DFT results

Task: estimate the DFT (PBEsol) result for ordered Hf₀.₅Ti₀.₅Ge [Pmma, No. 51] (under biaxial strain of +2.4% in the (001) plane).
Answer: volume 17 Å³/atom

Task: estimate the DFT (PBEsol) result for ordered Hf₀.₇₅Ti₀.₂₅O₂ [C222, No. 21].
Answer: volume 13 Å³/atom

Q: What does PET-OMat-S+D3(BJ) (machine-learned potential) give for K3LiGe4 [Pnma]?
A: The volume is 28 Å³/atom.

Task: estimate the PET-OMAD-S (machine-learned potential) result for ZrO₂ [Pca2₁, No. 29] (ε_[001] = +2.4%, uniaxial).
Answer: volume 11 Å³/atom
When unstrained ZrO2 (Pca21) is measured, the volume is 11.28 Å³/atom (diffraction).

Q: What does DFT-LDA give for ordered Ge₀.₅Si₀.₅C [P3m1, No. 156] (under biaxial strain of +2% in the (0001) plane)?
A: The volume is 11 Å³/atom.

Q: What does rigid-ion Morse (force field) give for ZrFe₂SrO₆ [P4/mmm, No. 123] (under 16 GPa pressure)?
A: The volume is 10 Å³/atom.

Task: estimate the DFT (PBE) result for SnZnN₂ [Ima2, No. 46].
Answer: volume 14 Å³/atom

Task: estimate the r2SCAN meta-GGA result for SnSi4Ge5 [I-4m2].
Answer: volume 23 Å³/atom

Task: estimate the DFT (PBE) result for CoPrSb [Amm2, No. 38].
Answer: volume 23 Å³/atom

Q: What does PET-OMAD-S (machine-learned potential) give for ScTe [P6₃/mmc, No. 194] (ε_[11-20] = -1.5%, uniaxial)?
A: The volume is 24 Å³/atom.
In the lab, unstrained ScTe (P63/mmc) shows a volume of 24.71 Å³/atom (293 K, diffraction).

Task: estimate the r2SCAN+D4 result for CuSiO₃ [Pmn2₁, No. 31] (under 2 GPa pressure).
Answer: volume 11 Å³/atom
As measured, CuSiO3 (R-3) at ambient pressure has a volume of 15.50 Å³/atom (diffraction).

Q: What does revPBE give for ordered Ge₀.₅Sn₀.₅O₂ [F-43m, No. 216]?
A: The volume is 26 Å³/atom.

Q: What does r2SCAN meta-GGA give for rock salt HfN?
A: The volume is 11 Å³/atom.
Experiment gives it a volume of 11.53 Å³/atom (diffraction).

Q: What does PET-OMat-S (machine-learned potential) give for Ni₂H [R-3m, No. 166] (ε_[0001] = -0.5%, uniaxial)?
A: The volume is 8 Å³/atom.

Q: What does SevenNet-l3i5 (machine-learned potential) give for Co₉WTa₂ [P-3m1, No. 164]?
A: The volume is 12 Å³/atom.

Q: What does DFT-LDA give for ordered Ta₀.₅Nb₀.₅C [P-6m2, No. 187] (under a pressure of 5 GPa, starting symmetry P-6m2)?
A: The volume is 13 Å³/atom.

Q: What does PET-OMat-S (machine-learned potential) give for AlGa₆P₃As₄ [R3m, No. 160] (ε_[11-20] = -3%, uniaxial)?
A: The volume is 22 Å³/atom.

Task: estimate the DFT (PBEsol) result for AlYO3 [P3m1] (at 2 GPa).
Answer: volume 12 Å³/atom
As measured, AlYO3 (P63/mmc) at ambient pressure has a volume of 12.34 Å³/atom (diffraction).

Q: What does DFT (PBE) give for ordered Mg₀.₂₅Cd₀.₂₅Hg₀.₅Te [Pmm2, No. 25] (ε_[001] = -0.75%, uniaxial)?
A: The volume is 36 Å³/atom.

Task: estimate the DFT (PBEsol) result for LaAgSe2 [P212121].
Answer: volume 26 Å³/atom

Q: What does PET-OMat-S (machine-learned potential) give for Cu2OSe [P-4m2]?
A: The volume is 15 Å³/atom.

Task: estimate the DFT-LDA result for 2H-CuYO₂ [P6₃/mmc, No. 194].
Answer: volume 15 Å³/atom

Task: estimate the PET-OMAD-S+D3(BJ) (machine-learned potential) result for BiTeCl [P63mc] (-0.8% biaxial strain in the (0001) plane).
Answer: volume 30 Å³/atom

Q: What does DFT (PBE) give for SnSi₂O₆ [C2, No. 5] (ε_[100] = +1%, uniaxial)?
A: The volume is 15 Å³/atom.

Q: What does MACE-MPA-0 (machine-learned potential) give for ordered Ba₀.₅Sr₀.₅TiO₃ [R3m, No. 160]?
A: The volume is 13 Å³/atom.

Task: estimate the GFN1-xTB (tight binding) result for ordered In₀.₅Ga₀.₂₅Al₀.₂₅N [P3m1, No. 156] (ordered, space group P3m1, 20% unlike pairs).
Answer: volume 15 Å³/atom

Q: What does DFT (PBEsol) give for NaCl-type BaS?
A: The volume is 32 Å³/atom.
When it is measured, the volume is 32.58 Å³/atom (diffraction).

Q: What does r2SCAN meta-GGA give for Pb₃Y [Pm-3m, No. 221]?
A: The volume is 29 Å³/atom.
In the lab, it shows a volume of 28.05 Å³/atom (diffraction).

Task: estimate the DFT (PBE) result for Ti₂Mo₂CN₃ [Pmm2, No. 25].
Answer: volume 10 Å³/atom

Task: estimate the SevenNet-l3i5 (machine-learned potential) result for ordered CoPtGe₀.₅Si₁.₅ [Pm, No. 6].
Answer: volume 14 Å³/atom

Task: estimate the DFT (PBE) result for Cs2CuScI6 [Fm-3m].
Answer: volume 40 Å³/atom

Q: What does rev-vdW-DF2 give for SnPbCO [P3m1, No. 156]?
A: The volume is 19 Å³/atom.